La2Zr2O7 pyrochlore: theory against experiment

### Bulk modulus
| source | value | notes |
|---|---|---|
| lab | 171 GPa | pyrochlore, 298 K, value for fully dense material, ultrasonic pulse-echo |
| BLYP | 149 GPa | calculated |
| DFT (r2SCAN) | 170 GPa | calculated |
| DFT-PBEsol | 169 GPa | calculated |
| RPBE | 146 GPa | calculated |
| PET-MAD, Reuss's bound at 300 K, on a structure that the potential relaxed and DFT didn't | 149 GPa | calculated |
| vdW-DF3-opt2 | 165 GPa | calculated |
| revPBE | 149 GPa | calculated |
| DFT-PBE | 157 GPa | calculated |
| PBE0 | 172 GPa | calculated |
| vdW-DF2 | 147 GPa | calculated |
| hybrid DFT (HSE06) | 172 GPa | calculated |
| DFT (LDA) | 181 GPa | calculated |
| revPBE+D3 | 160 GPa | calculated |
| revTPSS | 164 GPa | calculated |

### Transverse speed of sound
| source | value | notes |
|---|---|---|
| lab | 3.72 km/s | polycrystal, 98.75% dense, ultrasonic reflection |
| r2SCAN, from the elastic constants | 3.86 km/s | calculated |
| DFT (r2SCAN) | 3.86 km/s | calculated |

### Young's modulus
| source | value | notes |
|---|---|---|
| lab | 239 GPa | powder |
| lab | 204.6 GPa | polycrystal, 98.75% dense, ultrasonic reflection |
| revPBE+D3 | 215 GPa | calculated |
| revPBE | 203 GPa | calculated |
| DFT (LDA) | 236 GPa | calculated |
| B3LYP | 225 GPa | calculated |
| BLYP | 205 GPa | calculated |
| DFT (r2SCAN) | 228 GPa | calculated |
| DFT-PBE | 212 GPa | calculated |
| HSEsol | 244 GPa | calculated |
| DFT-PBEsol | 224 GPa | calculated |
| PBE0 | 235 GPa | calculated |
| BEEF-vdW | 209 GPa | calculated |
| vdW-DF3-opt2 | 221 GPa | calculated |
| hybrid DFT (HSE06) | 234 GPa | calculated |
| r2SCAN+rVV10 | 231 GPa | calculated |

### Lattice constant a
| source | value | notes |
|---|---|---|
| lab | 10.774 Å | pyrochlore, powder XRD |
| lab | 10.805 Å | pyrochlore |
| lab | 10.786 Å | pyrochlore, single crystal, X-ray diffraction |
| B3LYP | 10.89 Å | calculated |
| LAK | 10.91 Å | calculated |
| r2SCAN+D3 | 10.79 Å | calculated |
| DFT-PBE | 10.86 Å | calculated |
| hybrid DFT (HSE06) | 10.78 Å | calculated |
| DFT (LDA) | 10.65 Å | calculated |
| optB88-vdW | 10.83 Å | calculated |
| revTPSS | 10.81 Å | calculated |
| DFT (r2SCAN) | 10.81 Å | calculated |
| PBE0 | 10.78 Å | calculated |
| DFT-PBEsol | 10.74 Å | calculated |
| vdW-DF2 | 11.04 Å | calculated |
| BLYP | 10.97 Å | calculated |
| r2SCAN0 | 10.77 Å | calculated |

### Static dielectric constant
| source | value | notes |
|---|---|---|
| lab | 25 | ceramic |
| DFT (r2SCAN) | 30.2 | calculated |
| HSEsol | 27 | calculated |
| hybrid DFT (HSE06) | 30.4 | calculated |
| r2SCANh | 28.7 | calculated |

### Shear modulus
| source | value | notes |
|---|---|---|
| lab | 94.2 GPa | pyrochlore, ceramic, 298 K, fully dense value, ultrasonic pulse-echo |
| DFT-PBEsol | 87.7 GPa | calculated |
| PBE0 | 92.1 GPa | calculated |
| DFT (r2SCAN) | 89 GPa | calculated |
| BEEF-vdW | 82 GPa | calculated |
| r2SCAN+D4 | 90.5 GPa | calculated |
| hybrid DFT (HSE06) | 91.9 GPa | calculated |
| DFT-PBE | 83 GPa | calculated |
| PBE+D3 | 85.3 GPa | calculated |
| B3LYP | 88.7 GPa | calculated |
| r2SCANh | 92 GPa | calculated |
| DFT (LDA) | 92.1 GPa | calculated |
| rev-vdW-DF2 | 85.7 GPa | calculated |
| optB86b-vdW | 85.8 GPa | calculated |
| BLYP | 80.5 GPa | calculated |